{"compound": "CrMn2As3", "space_group": "Pm", "method": "DFT (PBE)", "magnetic moment per atom [μ_B/atom]": 0.9}
{"compound": "platinum cobalt nickel silicide (Pt2CoNiSi4)", "space_group": "#6", "method": "DFT (PBE)", "average of the 10 shortest interatomic distances from the Co site [Å]": 2.566}
{"compound": "GaAl3N4", "space_group": "Cc", "measured": "GaAl3N4 (alloy, P63mc): band gap = 5.2 eV (film, doped, 295 K, photoluminescence)", "method": "hybrid DFT (HSE06)", "calculated E_gap [eV]": 4.9}
{"compound": "Ba2TiSnO6", "space_group": "P4/mmm", "system": "-1% biaxial strain in the (001) plane", "method": "DFT (PBEsol)", "V/N [A^3/atom]": 13}